{"compound": "SrPdO3", "space_group": "C2/m", "system": "(010) in-plane biaxial strain of +2%, no out-of-plane cell relaxation", "method": "B3PW91", "theoretical band gap E_g [eV]": 3.28}
{"compound": "Pb3O4 (trilead tetraoxide)", "space_group": "Pbam", "method": "DFT-LDA", "theoretical band gap E_g [eV]": 1.02, "experiment": "Pb3O4 (P42/mbc): band gap 2.1 eV (powder, optical)"}
{"compound": "ZrSi2-type hafnium digermanide", "system": "(001) biaxial strain, ε = -0.75%", "method": "HSE", "theoretical band gap E_g [eV]": 0.00, "experiment": "unstrained HfGe2 (Cmcm): band gap 0 eV (a metal, no gap)"}
{"compound": "AgAlO2 (silver aluminium oxide)", "space_group": "P63/mmc", "method": "GGA-PBEsol", "theoretical band gap E_g [eV]": 1.54, "experiment": "AgAlO2 (orthorhombic β, Pna21): band gap 2.95 eV"}
{"compound": "KNaHgTe2", "space_group": "I-4m2", "method": "HSE", "remark": "doubtful: two programs disagree under PBEsol", "theoretical band gap E_g [eV]": 0.90}
{"compound": "AsGa2Al2N5", "space_group": "R3m", "system": "on the lattice of InGa2Al2N5", "method": "r²SCAN", "theoretical band gap E_g [eV]": 0.00}
{"compound": "ZnHfSb", "space_group": "P4/nmm", "method": "HISS", "theoretical band gap E_g [eV]": 0.00}
{"compound": "MgGaTlSe2Te2", "space_group": "C2", "system": "[001]–[010] shear strain: +3%", "method": "r²SCAN", "theoretical band gap E_g [eV]": 0.78}